Computed values

According to r2SCAN with spin–orbit coupling, AgBiOSe (space group Pca21) has a r2SCAN gap with SOC of 0.78 eV. In the lab, AgBiOSe (P4/nmm) shows a band gap of 0.96 eV (powder, optical characterization).
At the r2SCAN with spin–orbit coupling level, AlNa3P4Sr3 (space group P63mc, No. 186) shows a r2SCAN gap with SOC of 1.47 eV.
At the r2SCAN with spin–orbit coupling level, Ag2Cs2GeS4 (space group Fddd, No. 70) shows a r2SCAN gap with SOC of 2.38 eV.
At the r2SCAN with spin–orbit coupling level, HgP2H4 (space group Cc) shows a r2SCAN gap with SOC of 2.71 eV.
At the r2SCAN with spin–orbit coupling level, H2NaPSe2 (space group C2/m, No. 12) shows a r2SCAN gap with SOC of 2.48 eV.
According to r2SCAN with spin–orbit coupling, langbeinite-type Cs2Mg2O12W3 has a r2SCAN gap with SOC of 5.37 eV.
According to r2SCAN with spin–orbit coupling, NaBeCl3 (space group P-1) has a r2SCAN gap with SOC of 6.42 eV.
At the r2SCAN with spin–orbit coupling level, C24H26N4O14Zn (space group P-1, No. 2) shows a r2SCAN gap with SOC of 1.97 eV.
At the r2SCAN with spin–orbit coupling level, AsGa3Se2Te (space group Cm, No. 8) shows a r2SCAN gap with SOC of 0.42 eV.
At the r2SCAN with spin–orbit coupling level, C17H14CuN5S (space group P-1, No. 2) shows a r2SCAN gap with SOC of 1.65 eV.
At the r2SCAN with spin–orbit coupling level, O6Rh2Sr3 (space group R-3c, No. 167) shows a r2SCAN gap with SOC of 1.07 eV.
At the r2SCAN with spin–orbit coupling level, K2O3Se2Ti2 (space group C2/m, No. 12) shows a r2SCAN gap with SOC of 1.63 eV.